chromium(IV) fluoride [#43] by r²SCAN+rVV10 -> average volume per atom 12.5 Å³ per atom; vs experimental value: CrF4 (C2/c): volume 12.42 Å³/atom (diffraction)